Calculated properties

With PBE+U, we obtain for SnV3O7 [P21/m] a lattice parameter along the a axis of 6.525 Å, a unit-cell parameter b of 3.827 Å, a unit-cell parameter c of 10.90 Å and an angle between the a and c axes of the conventional cell of 98.30 °.
With r²SCAN, we obtain for MgZnO2 [C2/m] (+1% axial strain in the [010] direction) a lattice parameter along the a axis of 15.52 Å, a unit-cell parameter b of 3.028 Å, a unit-cell parameter c of 5.169 Å, a density of 5.283 g/cm³, an average distance from each atom to its closest neighbor of 2.105 Å and a minimum distance from Zn to its nearest neighbors of 2.107 Å.
With PBE, we obtain for monoclinic dicopper tin trisulfide (ε_biax = -1% in the (001) plane) a lattice parameter along the a axis of 6.642 Å, a unit-cell parameter b of 11.50 Å, a unit-cell parameter c of 6.776 Å, a density of 4.651 g/cm³, an average distance from each atom to its closest neighbor of 2.327 Å and a minimum distance from Sn to its nearest neighbors of 2.430 Å. Measurements on Cu2SnS3 (Cc) find a = 6.65, b = 11.53, c = 6.66 Å (powder, on the paper's own axes). Measurements on unstrained Cu2SnS3 (monoclinic, Cc) find a density of 4.708 g/cm³ (single crystal, X-ray density).
Calculations on Nb3Mn2Al13 [Cmmm] with PBE yield a lattice parameter along the a axis of 3.824 Å, a unit-cell parameter b of 38.04 Å and a unit-cell parameter c of 3.801 Å.
Calculations on CoIrNi2Si8 [R-3m] (+1% axial strain in the [0001] direction) with PBEsol yield a lattice parameter along the a axis of 3.828 Å, a unit-cell parameter c of 38.20 Å, a density of 6.096 g/cm³, an average distance from each atom to its closest neighbor of 2.325 Å, a minimum distance from Ni to its nearest neighbors of 2.327 Å and a longest Ni–neighbour distance in the first coordination sphere of 2.363 Å.
Calculations on Ta2Nb2AsBi3 [C2] with LDA yield a lattice parameter along the a axis of 5.218 Å, a unit-cell parameter b of 12.20 Å, a unit-cell parameter c of 5.206 Å, a density of 12.52 g/cm³, an average distance from each atom to its closest neighbor of 2.710 Å and an angle between the a and c axes of the conventional cell of 90.02 °.
Calculations on Co5Pd [P-3m1] (-2.4% axial strain in the [1-100] direction) with PBEsol yield a lattice parameter along the a axis of 2.490 Å, a unit-cell parameter c of 24.41 Å, a density of 9.988 g/cm³, an average distance from each atom to its closest neighbor of 2.432 Å, a minimum distance from Pd to its nearest neighbors of 2.490 Å and a longest Pd–neighbour distance in the first coordination sphere of 2.861 Å.
With LDA, we obtain for NbMo5 [Cmmm] a lattice parameter along the a axis of 3.136 Å, a unit-cell parameter b of 13.31 Å, a unit-cell parameter c of 4.432 Å, a density of 10.28 g/cm³ and an average distance from each atom to its closest neighbor of 2.694 Å.
Calculations on cobalt [Fm-3m] with PBEsol yield a lattice parameter along the a axis of 3.460 Å, a density of 9.447 g/cm³ and an average distance from each atom to its closest neighbor of 2.447 Å. As measured, Co (Fm-3m) has a = 3.544 Å (γ (β), face-centered cubic) and a density of 8.7 g/cm³ (β, fcc (A1), 291 K).
With PBE, we obtain for RbCuAlN2 [P-4m2] (ε_biax = -1% in the (001) plane) a lattice parameter along the a axis of 3.648 Å, a unit-cell parameter c of 6.381 Å, a density of 3.990 g/cm³, an average distance from each atom to its closest neighbor of 2.191 Å, a minimum distance from Cu to its nearest neighbors of 1.982 Å and a longest Cu–neighbour distance in the first coordination sphere of 1.982 Å.
Calculations on AgCu3Ni2Sn2 [Amm2] with PBE yield a lattice parameter along the a axis of 4.389 Å, a unit-cell parameter b of 5.692 Å, a unit-cell parameter c of 9.461 Å, a density of 9.180 g/cm³ and an average distance from each atom to its closest neighbor of 2.643 Å.
With PBE, we obtain for RbCd4As3 [R-3m] (-1% biaxial strain in the (0001) plane) a lattice parameter along the a axis of 4.516 Å, a unit-cell parameter c of 37.89 Å, a density of 5.658 g/cm³, an average distance from each atom to its closest neighbor of 2.817 Å, a minimum distance from As to its nearest neighbors of 2.679 Å and a longest As–neighbour distance in the first coordination sphere of 3.262 Å. Measurements on unstrained RbCd4As3 (R-3m) find a = 4.475, c = 36.946 Å (200 K, diffraction).
Calculations on Nb6Ni16Si7 [Fm-3m] with PBE yield a lattice parameter along the a axis of 11.26 Å. When Nb6Ni16Si7 (Fm-3m) is measured, a = 11.24 Å (G phase, Mg6Mn23 type).
With r2SCAN+rVV10, we obtain for GeSi3C4 [Pmm2] a lattice parameter along the a axis of 2.602 Å, a unit-cell parameter b of 2.853 Å, a unit-cell parameter c of 12.23 Å, a density of 3.749 g/cm³, an average distance from each atom to its closest neighbor of 1.868 Å and a minimum distance from C to its nearest neighbors of 1.559 Å.
With r²SCAN, we obtain for TiMoCo6 [P-6m2] (ε_biax = -2.4% in the (0001) plane) a lattice parameter along the a axis of 4.914 Å, a unit-cell parameter c of 4.111 Å, a density of 9.607 g/cm³, an average distance from each atom to its closest neighbor of 2.390 Å, a minimum distance from Mo to its nearest neighbors of 2.458 Å and a longest Mo–neighbour distance in the first coordination sphere of 2.523 Å.
With PBEsol, we obtain for AuC6 [P6/mmm] a lattice parameter along the a axis of 4.258 Å, a density of 5.242 g/cm³, an average distance from each atom to its closest neighbor of 1.651 Å, a minimum distance from C to its nearest neighbors of 1.415 Å and a longest C–neighbour distance in the first coordination sphere of 1.421 Å.
Calculations on Na2OsO4 [P-62m] (-3.6% biaxial strain in the (0001) plane) with PBE yield a lattice parameter along the a axis of 9.347 Å, a unit-cell parameter c of 3.239 Å, a density of 6.103 g/cm³, an average distance from each atom to its closest neighbor of 2.025 Å, a minimum distance from Na to its nearest neighbors of 2.238 Å and a longest Na–neighbour distance in the first coordination sphere of 2.726 Å. When unstrained Na2OsO4 (hexagonal, P-62m) is measured, a = 9.613, c = 3.157 Å (powder, 300 K, synchrotron XRD).
With PBEsol, we obtain for PbCdGeS4 [I-4] (ε_biax = -1.2% in the (001) plane) a lattice parameter along the a axis of 6.475 Å, a unit-cell parameter c of 9.091 Å, a density of 4.535 g/cm³, an average distance from each atom to its closest neighbor of 2.355 Å, a minimum distance from Cd to its nearest neighbors of 2.514 Å and a longest Cd–neighbour distance in the first coordination sphere of 2.514 Å.
Calculations on hafnia [P42/nmc] with LDA yield a lattice parameter along the a axis of 3.527 Å, a unit-cell parameter c of 5.075 Å, a density of 11.07 g/cm³, an average distance from each atom to its closest neighbor of 2.051 Å, a minimum distance from O to its nearest neighbors of 2.051 Å and a longest O–neighbour distance in the first coordination sphere of 2.537 Å. Experimentally, HfO2 (tetragonal, P42/nmc) has a density of 10 g/cm³ (high-temperature form).
With PBE+U, we obtain for Ag6CoO4 [P63mc] a lattice parameter along the a axis of 7.704 Å and a unit-cell parameter c of 6.160 Å.
Calculations on La2PbS4 [I-42d] (ε_biax = -2.4% in the (110) plane) with PBEsol yield a lattice parameter along the a axis of 8.706 Å, a unit-cell parameter c of 8.437 Å, a density of 6.378 g/cm³, an average distance from each atom to its closest neighbor of 2.858 Å, a minimum distance from La to its nearest neighbors of 2.831 Å and a longest La–neighbour distance in the first coordination sphere of 3.255 Å.
Calculations on InGaS3 [R32] (ε_biax = -0.8% in the (0001) plane) with PBEsol yield a lattice parameter along the a axis of 6.314 Å, a unit-cell parameter c of 17.15 Å, a density of 4.725 g/cm³, an average distance from each atom to its closest neighbor of 2.464 Å, a minimum distance from Ga to its nearest neighbors of 2.410 Å and a longest Ga–neighbour distance in the first coordination sphere of 2.525 Å.
Calculations on MgAg2Cd [Fm-3m] with PBE yield a lattice parameter along the a axis of 6.715 Å, a density of 7.732 g/cm³ and an average distance from each atom to its closest neighbor of 2.908 Å. In the lab, MgAg2Cd (Fm-3m) shows a = 6.639 Å (diffraction).
With PBE, we obtain for In4Ga3AlN8 [Pm] (ε_biax = +1% in the (001) plane) a lattice parameter along the a axis of 8.087 Å, a unit-cell parameter b of 3.403 Å, a unit-cell parameter c of 8.035 Å, a density of 6.076 g/cm³, an average distance from each atom to its closest neighbor of 2.025 Å and a minimum distance from Al to its nearest neighbors of 1.895 Å.